Computed values

Formula & Space group & Case & Method & Remark & Result & experiment \\
\hline
SiO2 & I4/mmm & - & rigid-ion Morse (force field) & - & atomic volume 18 Å^3/atom & SiO2 (P3221): volume 12.55 Å³/atom (diffraction) \\
Pb8STe7 & Pmmm & - & PET-OMAD-S (machine-learned potential) & - & compression modulus 48 GPa & - \\
FeF2 & P4_2/mnm & - & DFT (PBEsol) & - & VRH shear modulus G 33.33 GPa; Young's modulus (Voigt–Reuss–Hill average) 90.74 GPa; largest on-site spin moment 3.270 μ_B; polycrystalline Poisson's ratio ν (Hill average) 0.361; polycrystalline longitudinal sound velocity 5.914 km s⁻¹ & ordered moment 3.93 μB (rutile, single crystal, for Fe, high-energy nonresonant magnetic x-ray diffraction) \\
ScOH & Fddd & - & MACE-MPA-0 (machine-learned potential) & - & VRH shear modulus G 64.06 GPa; Young's modulus (Voigt–Reuss–Hill average) 163.2 GPa & - \\
CaMg2Bi2 & P-3m1 & on the lattice of CaMg2Sb2 & DFT (PBEsol) & - & calculated direct band gap 0.638 eV & - \\
ordered ZnS0.4Se0.4Te0.2 & R3m & +0.8% biaxial strain in the (10-10) plane & DFT (PBE) & doubtful: the gap is so narrow that the bands may be crossed or inverted & calculated direct band gap 0.136 eV & - \\
Sn4Ge9C3 & P3m1 & - & DFT (PBEsol) & without LO-TO splitting & highest phonon wavenumber at q = 0 (without LO–TO splitting) 610 cm-1 & - \\
BN & Fmm2 & - & rev-vdW-DF2 & - & atomic volume 9 Å^3/atom & BN (F-43m): volume 5.91 Å³/atom (diffraction) \\
GeSb2STe3 & - & two-dimensional (2D) nanosheet, +1.6% uniaxial strain along a shortest lattice vector, other dimensions held & DFT (r2SCAN) & doubtful & E_vac − E_CBM 4.2 eV & - \\
Na2MoO4 & Cmcm & on the lattice of Na2CrO4 & DFT (PBE) & - & effective mass of electrons 4.02 mₑ & - \\
HfNbTi2O8 & Cm & +1.5% biaxial strain in the (001) plane, other dimensions held & DFT (PBEsol) & doubtful & DOS within ~0.4 eV of E_F 0.359 states/eV per atom & - \\
kesterite Cu2ZnSnSe4 & I-4 & - & PET-OMat-S (machine-learned potential) & - & atomic volume 24 Å^3/atom & Cu2ZnSnSe4 (I-42m): volume 22.93 Å³/atom (diffraction) \\